1. B2 RuAl (Pm-3m), at 12 GPa: LAK atomic volume 12.9 A^3/atom [lab value: RuAl (Pm-3m) at ambient pressure: volume = 13.39 Å³/atom (diffraction)]
2. rhombohedral indium aluminum oxide InAlO3 (R3), under biaxial strain of +1.5% in the (0001) plane: PBEsol (remark: doubtful) reciprocal of the direction-averaged inverse hole effective mass 2.829 m0
3. rhombohedral GeSb2S4 (R3m), ε_[0001] = +0.5%, uniaxial: r2SCAN+rVV10 unit-cell edge length a 3.833 Å, unit-cell edge length c 38.59 Å, density 4.509 g cm⁻³, mean NN distance 2.640 Å, minimum first-shell coordination distance d_min of Sb 2.642 Å, longest center-to-vertex distance in the Sb coordination polyhedron 2.897 Å
4. orthorhombic Dy-Hf-Zr compound DyHf2Zr (Pmm2): PBEsol unit-cell edge length a 3.203 Å, unit-cell parameter b 5.120 Å, unit-cell edge length c 5.636 Å, density 10.97 g cm⁻³, mean NN distance 3.137 Å, minimum first-shell coordination distance d_min of Dy 3.184 Å